* Hg2 In1 O6 Ta1 (No. 14): HSE06 volume 12.6 Å³/atom
* F4 Mn1 O1 Sr1 (No. 11): r2SCAN+U largest atomic moment 2.32 μB, magnetisation 0.00 T, lead of parallel spins over the best other order -135 meV per magnetic atom
* Fr2MnTeO6 (C2/m): r2SCAN+U magnetic moment 0.00 μB/atom
* Ag2 Ba1 Se4 Si1 (No. 121): HSEsol calculated band gap 1.16 eV [experimental value: band gap 1.83 eV (tetragonal)]
* RaS·8H2O (P2): r2SCAN+rVV10 density 2.78 g/cm³, energy above competing phases 3 meV/atom, cohesive energy 3.66 eV/atom
* B2 K3 Nb3 O12 (No. 157): r2SCANh calculated least direct gap 3.82 eV, density 3.85 g/cm³, energy above competing phases -11 meV/atom
* Mn1 Ni2 Pt1 (No. 139): r²SCAN density 12.10 g/cm³, cohesive energy 4.83 eV/atom, states at Fermi level 0.799 per eV per atom
* chalcopyrite MgSiP₂: DD-RSH-CAM calculated band gap 2.18 eV [experimental value: band gap 2.2 eV]
* double perovskite NaLa₂OsO₆: GGA-PBE volume 13.8 Å³/atom [experimental value: volume 13.38 Å³/atom (294 K, diffraction)]
* Au1 Cu1 Rb2 Se4 (No. 136): r²SCAN magnetic moment 0.00 μB/atom
* Au1 P1 Sr2 (No. 166): r²SCAN density 5.32 g/cm³, energy above competing phases 65 meV/atom, cohesive energy 3.64 eV/atom
* Ac1 Cl6 Na1 Rb2 (No. 225): HSE06 calculated least direct gap 6.05 eV
* Fe2 P2 Zr1 (No. 139), no spin: r²SCAN density 6.98 g/cm³, cohesive energy 5.15 eV/atom, states at Fermi level 0.411 per eV per atom
* Ge1 Mn2 P1 (No. 51): r²SCAN calculated band gap 0.00 eV
* I6 Rb2 Tc1 (No. 87): r2SCAN+rVV10 magnetic moment 0.00 μB/atom
* K1 Sn1 Y1 (No. 62), no spin: GGA-PBE formation energy -0.35 eV/atom
* Ti2N2IBr (Pmmn): rev-vdW-DF2 magnetic moment 0.00 μB/atom
* BaSrHg2O4 (C2/m): HSEsol volume 21.3 Å³/atom
* Ni1 Si1 Sr1 (No. 198): r²SCAN density 4.66 g/cm³, energy above competing phases -27 meV/atom, cohesive energy 4.26 eV/atom, states at Fermi level 0.20 per eV per atom
* CsBeCl3 (Pnma): HSE06 calculated band gap 7.19 eV
* O1 V1 (No. 187): r2SCAN+U+rVV10 largest atomic moment 2.12 μB, magnetisation 0.00 T, lead of parallel spins over the best other order -471 meV per magnetic atom
* B1 Be1 Ir2 Y1 (No. 22): GGA-PBE shear modulus 41.4 GPa, Young's modulus 114 GPa
* Ba1 Fe2 N1 O3 Rb1 (No. 2): r²SCAN density 4.97 g/cm³, energy above competing phases 21 meV/atom, cohesive energy 4.77 eV/atom
* Co9 Fe2 Ni6 Y2 (No. 166): r²SCAN density 8.15 g/cm³, cohesive energy 4.79 eV/atom, states at Fermi level 0.781 per eV per atom